In the lab, BaSnO3 (Pm-3m) shows a volume of 13.87 Å³/atom (diffraction). cubic BaSnO3 (space group Pm-3m) was studied in revPBE, where its volume per atom equals 15 Å³ per atom.

Within PET-OMAD-S+D3(BJ) (machine-learned potential), InGaAl2Sb4 (space group P-4m2) is found to have a volume per atom of 29 Å³ per atom.

Cu5CoSn2 (space group Pmm2) (under 2.5 GPa pressure) was studied in DFT (PBE), where its lattice parameter along the a axis equals 4.293 Å, its unit cell dimension b equals 5.353 Å, its lattice parameter c equals 4.843 Å, its density equals 9.161 g/cm^3 and its mean nearest-neighbour distance equals 2.595 Å.

Within DFT (PBE), Y3Sn6N11 (space group P4bm) is found to have a volume per atom of 18 Å³ per atom.

HfGe2NbO8 (space group Pmm2) was studied in PBE+D3(BJ), where its density equals 7.083 g/cm^3, its mean nearest-neighbour distance equals 1.945 Å, its lattice parameter along the a axis equals 3.431 Å, its unit cell dimension b equals 3.501 Å, its lattice parameter c equals 10.63 Å and its average distance from the Nb site to its 4 nearest neighbors equals 1.943 Å.

Within r2SCAN+D3(BJ), Hf2ZrTiO8 (space group C222) ((001) biaxial strain, ε = +3.6%) (remark: doubtful) is found to have an orientationally averaged effective hole mass (harmonic average) of 2.001 m₀.

Within DFT (PBEsol), CoWP (space group Pnma) (uniaxially strained by +1% along [010]) is found to have a volume per atom of 12 Å³ per atom.

When VN (B1, Fm-3m) is measured, the formation enthalpy is -217.3 kJ/mol. Within DFT (LDA), WC-type VN (remark: doubtful: it includes the strain energy of another functional's geometry) is found to have an enthalpy of formation of -1.6 eV atom⁻¹.

Within MACE-MPA-0 (machine-learned potential), SrYZnTaO6 (space group F-43m) is found to have a volume per atom of 13 Å³ per atom.

Within SevenNet-0 (machine-learned potential), PtCoNi2Si8 (space group Cm) is found to have a volume per atom of 14 Å³ per atom.

MnCd4S5 (space group P3m1) was studied in DFT (PBE), where its highest spin moment of any atom equals 4.176 μB and its orientationally averaged effective hole mass (harmonic average) equals 0.415 m₀.

ordered Ta1.5Nb1.5Pb (space group R32) was studied in r2SCAN+rVV10 (remark: doubtful: it includes the strain energy of another functional's geometry), where its enthalpy of formation equals 0.1 eV atom⁻¹.

Within MACE-MPA-0 (machine-learned potential), VPtSi (space group F-43m) is found to have a bulk modulus B_0 of 189 GPa.

Within PET-OMAD-S+D3(BJ) (machine-learned potential), ordered MoS1.25Se0.75 (space group Pm) (-2.4% biaxial (001) strain at constant perpendicular cell length) is found to have a strain energy E_s of 18.28 meV atom⁻¹ and a half-trace of the in-plane stress tensor (compression negative) of -7.449 GPa.

As measured, GeO2 (P42/mnm) at ambient pressure has a volume of 9.20 Å³/atom (diffraction). rutile GeO2 (under 12 GPa pressure) was studied in rigid-ion Morse (force field), where its volume per atom equals 9 Å³ per atom.

Within DFT (PBE), Pt2PdSi (space group Pmc2_1) (same cell size and shape as Pt2GeSi) (remark: doubtful) is found to have a density of states N(E) averaged over approximately E_F ± 0.2 eV of 0.221 states/eV per atom.

Within DFT (PBEsol), InGaAlP3 (space group P3m1) is found to have a density of 3.844 g/cm^3, a mean nearest-neighbour distance of 2.384 Å, a lattice parameter along the a axis of 3.956 Å, a lattice parameter c of 9.704 Å and an average distance from the P site to its 4 nearest neighbors of 2.425 Å.

When unstrained NiS (P63/mmc) is measured, the volume is 13.60 Å³/atom (diffraction). α-NiS (space group P63/mmc) (+2% biaxial strain in the (0001) plane) was studied in MACE-MPA-0 (machine-learned potential), where its volume per atom equals 14 Å³ per atom.

Within HSEsol, a sheet of VFeBr6 (+1.6% in-plane biaxial strain) (remark: not the ground state) is found to have a magnetic moment of 0.9 μ_B/atom.

BaSrZr2O6 (space group P4/mmm) was studied in DFT (PBEsol), where its volume per atom equals 14 Å³ per atom.

VNiP (space group F-43m) was studied in DFT (r2SCAN), where its volume per atom equals 13 Å³ per atom.

Within DFT (LDA), HfZrVS6 (space group P3m1) (same cell size and shape as HfZrVSe6) is found to have a magnetic moment of 0.1 μ_B/atom.

Ni3S2 (space group R32) ((0001) biaxial strain, ε = -3%) was studied in DFT (PBE), where its lowest zone-center optical phonon frequency (negative if imaginary) equals 201.9 cm⁻¹.

Within GLLB-SC, ordered Ga0.75Al0.25N (space group Pm) (under 20 GPa pressure) is found to have an orientationally averaged effective hole mass (harmonic average) of 0.553 m₀.

Within DFT (LDA), 2H-MoTe2 (space group P63/mmc) (+1.5% biaxial strain in the (0001) plane) is found to have an effective mass of electrons of 0.53 m₀.

Sn3S2Se4 (space group P-3m1) (33% unlike-species pairs, P-3m1 ordering) was studied in SevenNet-0 (machine-learned potential) (remark: doubtful: it includes the strain energy of another functional's geometry), where its enthalpy of formation equals -0.3 eV atom⁻¹.

Within DFT (PBEsol), TaVO4 (space group P-421m) is found to have an enthalpy of formation of -2.7 eV atom⁻¹.

Within PET-OMat-S (machine-learned potential), La3AlB (space group Pm-3m) is found to have an isotropic shear modulus μ (Hill approximation) of 16.43 GPa, a Young's modulus E in the Hill approximation of 43.93 GPa, an elastic stiffness constant C11 of 65.68 GPa, an elastic stiffness constant C12 of 34.52 GPa, an elastic stiffness constant C44 of 17.02 GPa and a Poisson's ratio from the Hill-averaged bulk and shear moduli of 0.337.

MoSi7C8 (space group R3m) (uniaxially strained by +0.5% along [0001]) was studied in MACE-MPA-0 (machine-learned potential), where its volume per atom equals 11 Å³ per atom.

Sr2Zr2Bi3Cl3 (space group Amm2) was studied in DFT (PBE), where its density of states N(E) averaged over approximately E_F ± 0.2 eV equals 0.295 states/eV per atom.

ordered Hg0.8Cd0.2Te (space group Imm2) was studied in MACE-MPA-0+D3(BJ) (machine-learned potential), where its lowest zone-center optical phonon frequency (negative if imaginary) equals 19.70 cm⁻¹.

Within EAM (force field), Fe6AgNi (space group P-6m2) is found to have a lowest zone-center optical phonon frequency (negative if imaginary) of 81.89 cm⁻¹.